First-principles data

Q: What does PET-OMAD-S+D3(BJ) (machine-learned potential) give for Al2GaP3 [#156] (uniaxial strain ∥ [0001]: +3%)?
A: The mean atomic volume is 20.2 A^3/atom.

Task: estimate the hybrid DFT (HSE06) result for CdMg2SeTe2 [#119].
Answer: mean atomic volume 31.6 A^3/atom

Q: What does CAM-B3LYP give for PbO2 (plumbic oxide) [#58]?
A: The mean atomic volume is 13.8 A^3/atom.
Experimentally, PbO2 (P42/mnm) has a volume of 13.87 Å³/atom (diffraction).

Q: What does hybrid DFT (HSE06) give for Cu2FeS4Si [#121] (remark: not the ground state)?
A: The mean atomic volume is 18.4 A^3/atom.

Q: What does SCAN+rVV10 give for Ba2SrCaSe4 [Cmmm]?
A: The mean atomic volume is 32.5 A^3/atom.

Q: What does AM05 give for KAg3ZrSe4 [P-43m] (+0.8% uniaxial strain along [110])?
A: The mean atomic volume is 29.5 A^3/atom.

Task: estimate the rev-vdW-DF2 result for AlHf2Ta [#123].
Answer: mean atomic volume 19.1 A^3/atom

Q: What does MACE-MPA-0+D3(BJ) (machine-learned potential) give for HfS3SeZr [#6]?
A: The mean atomic volume is 22.4 A^3/atom.